4H-Ag [P63/mmc], at 5 GPa
functional: GGA-PBEsol
unit-cell edge length a: 2.835 Å
c: 9.232 Å
ρ: 11.15 g/cc
average distance from each atom to its closest neighbor: 2.829 Å
shortest center-to-vertex distance in the Ag coordination polyhedron: 2.829 Å
distance from Ag to its farthest first-shell neighbor: 2.835 Å
experimental value: Ag (P63/mmc) at ambient pressure: a = 2.886, c = 10 Å (diffraction); Ag (cubic close-packed, Fm-3m) at ambient pressure: density = 10.5 g/cm³

delafossite CuAlO2 [R-3m]
functional: GGA-PBEsol
Voigt–Reuss–Hill shear modulus: 82.26 GPa
isotropic Young's modulus in the Voigt–Reuss–Hill (VRH) scheme: 214.5 GPa
C11: 301.9 GPa
C12: 77.06 GPa
C33: 580.8 GPa

rock-salt CaSe [Fm-3m]
functional: GGA-PBEsol
C44: 27.41 GPa
Voigt-Reuss-Hill Poisson ratio ν_VRH: 0.227
aggregate compressional wave velocity VP: 5.028 km/s
polycrystalline shear wave velocity: 2.989 km/s
θD from elastic constants: 336.1 K

hcp La, at 8 GPa
functional: MACE-MPA-0 (machine-learned potential)
average volume per atom: 29.8 Å³/atom
experimental value: La (Fm-3m) at ambient pressure: volume = 37.03 Å³/atom (diffraction)

YCu [No. 221]
functional: PET-OMAD-S (machine-learned potential)
K0: 72 GPa
experimental value: bulk modulus = 70.1 GPa (single crystal, from measured single-crystal elastic constants)

L12 Ir3Hf
functional: GGA-PBE
ΔEf: -0.76 eV per atom

Ga2ScCu3O6 [No. 12]
functional: GGA-PBEsol
ρ: 5.669 g/cc
average distance from each atom to its closest neighbor: 1.885 Å
unit-cell edge length a: 5.285 Å
lattice parameter b: 9.154 Å
c: 5.972 Å
conventional-cell β: 107.2 deg

ordered Sc0.5Ga0.5N [No. 156]
functional: PBE0
computed Eg^dir: 4.227 eV

rock salt HfN, ε_biax = -1.2% in the (110) plane
functional: GGA-PBEsol
average DOS within approximately ±0.2 eV of the Fermi level: 0.296 states/eV per atom
average vF: 11.03 10⁵ m/s
Drude plasma energy ħω_p averaged over directions: 9.393 eV
orientationally averaged ρλ figure of merit: 6.419 10⁻¹⁶ Ω m²
energy difference ΔE with respect to the unstrained lattice: 5.482 meV per atom
average in-plane normal stress (+ tensile, − compressive): -6.649 GPa
experimental value: HfN (Fm-3m): plasma energy = 8.01 eV (film, 295 K, Drude-Lorentz fit to published optical spectra)

SiC [No. 156]
functional: GGA-PBEsol
K0: 222 GPa
experimental value: SiC (phase not stated): bulk modulus = 227 GPa

GaBP2 [No. 160]
functional: PBE+D3(BJ)
unit-cell edge length a: 3.506 Å
c: 17.61 Å
ρ: 3.786 g/cc
average distance from each atom to its closest neighbor: 2.067 Å
shortest center-to-vertex distance in the B coordination polyhedron: 1.952 Å
distance from B to its farthest first-shell neighbor: 2.111 Å

rock salt CaS [No. 225], +1% uniaxial strain parallel to [001]
functional: MACE-MPA-0+D3(BJ) (machine-learned potential)
average volume per atom: 22.7 Å³/atom
experimental value: unstrained CaS (Fm-3m): volume = 23.03 Å³/atom (diffraction)